crystal, space group, system, experiment, theory, remark, result
Zr-Ru-Ga compound Zr6RuGa2, P-62m, -, -, HSE06 hybrid DFT, -, bulk modulus K 116 GPa
Ag2Ni2TeO6, C2/m, -, -, GGA-PBEsol, -, calculated energy band gap 0.00 eV
C6H18N8O6Te2, P-1, -, -, HSE06+D3(BJ), -, calculated energy band gap 3.13 eV
Cs4PtO4 (cesium platinum oxide), C2/m, -, -, SevenNet-0 (machine-learned potential), without LO-TO splitting, ω_max(Γ) 561 cm-1
Rb2NaSbO4, I-4, on the lattice of K2NaSbO4, -, B1WC, -, calculated energy band gap 4.39 eV
Sc2CI2, P-3m1, -, -, HSE06+D3, -, lattice parameter a 3.632 Å; length of lattice vector c 10.20 Å; mass per unit volume 5.069 g/cm^3; average nearest-neighbor distance 2.613 Å; shortest interatomic distance involving Sc 2.405 Å
Cs2KCrBrCl5, I4mm, -, -, r2SCAN meta-GGA, -, cell volume per atom 31.2 Å^3/atom
ordered Hf0.5Zr0.25Ti0.25Se2, P2, -0.8% biaxial strain in the (100) plane, -, r2SCAN+D3(BJ), -, lattice parameter a 6.167 Å; b-axis length 7.363 Å; length of lattice vector c 6.369 Å; mass per unit volume 6.476 g/cm^3; average nearest-neighbor distance 2.606 Å; shortest Ti–neighbor distance in the first coordination shell 2.566 Å
Ti-Mn-Pt-Al compound TiMnPtAl, F-43m, -, -, r2SCAN meta-GGA, -, lattice parameter a 6.017 Å; mass per unit volume 9.907 g/cm^3; average nearest-neighbor distance 2.605 Å
RbBrCl2, R-3m, -, -, GW (G0W0@PBE), -, calculated lowest direct band-gap energy E_dir 5.287 eV
La2GeI2, R-3m, at 4 GPa, "La2GeI2 (R-3m) at ambient pressure: a = 4.465, c = 32.591 Å (diffraction)", rev-vdW-DF2, -, lattice parameter a 4.318 Å; length of lattice vector c 30.85 Å; mass per unit volume 6.043 g/cm^3; average nearest-neighbor distance 3.090 Å; shortest I–neighbor distance in the first coordination shell 3.220 Å; d_max from I to its first coordination shell 3.220 Å
Sn2BiAsSe5, Cmc21, -, -, GGA-PBEsol, -, mass per unit volume 6.223 g/cm^3; average nearest-neighbor distance 2.750 Å; lattice parameter a 3.921 Å; b-axis length 17.00 Å; length of lattice vector c 14.67 Å; As-site bond length averaged over the 6 nearest neighbours 2.700 Å
CTe2 (carbon ditelluride), Cmce, -, -, rVV10, -, bulk modulus K 11 GPa
LaAuSe (lanthanum gold selenide), P4/nmm, -, -, r2SCAN meta-GGA, -, cell volume per atom 28.7 Å^3/atom
SrS3 (strontium trisulfide), Aea2, "+2.4% biaxial strain in the (001) plane, other dimensions held", -, HSE06 hybrid DFT, doubtful: two programs disagree under PBEsol, conduction-band effective mass 0.80 m_0
ScTiSnN (scandium titanium tin nitride), P-3m1, -, -, HSE06 hybrid DFT, -, cell volume per atom 15.5 Å^3/atom